DFT results

MnVS3 (P21/m) by time-dependent r2SCAN => TDDFT principal electron energy-loss peak position 22.1 eV
Ni₃Hf₇S₁₄ (#147), temperature: 300, bands: hse06, doping: 20 by Boltzmann transport in two models of scattering (r2SCAN's bands fitted to HSE06's, with spin-orbit coupling) => dual-sign Seebeck coefficient at 300 K -286 uV/K
K₃TaS₄ (#160) by r2SCAN+rVV10 => average volume per atom 28 Å³ per atom; vs experimental value: K3TaS4 (Pnma): volume = 29.71 Å³/atom (293 K, diffraction)
Sr₂Y₃N₃H₄ (#139) by DFT (r2SCAN) => compression modulus 89 GPa
Th₃PaC₄ (#65) by DFT (r2SCAN) => ΔHf -0.4 eV atom⁻¹
FeNiPt (P3112) by DFT (r2SCAN) => compression modulus 216 GPa
ScZrPd₆ (#225) by DFT (r2SCAN) => compression modulus 175 GPa
(0001) Hf₂TeO₆ surface (#162) by r2SCAN+rVV10 (remark: may be polar) => γ_surf 2.0 J m⁻²
W3B5 (P-62m) by DFT (r2SCAN) => DOS at EF 0.31 per eV per atom
Ga₂Ge₃O₉ (#8), compare: mixture by PBEsol against the same mixture relaxed again => ΔE vs. competing-phase mixture (PBEsol) 32 meV atom⁻¹
LiZn₃ (#155) by phonons alone in PBEsol, at 300 K => electron λ_mfp(300 K) 13.6 nm
(213̄0) Hf₅Ge₃C surface (#193) by DFT (r2SCAN) => γ_surf 1.9 J m⁻²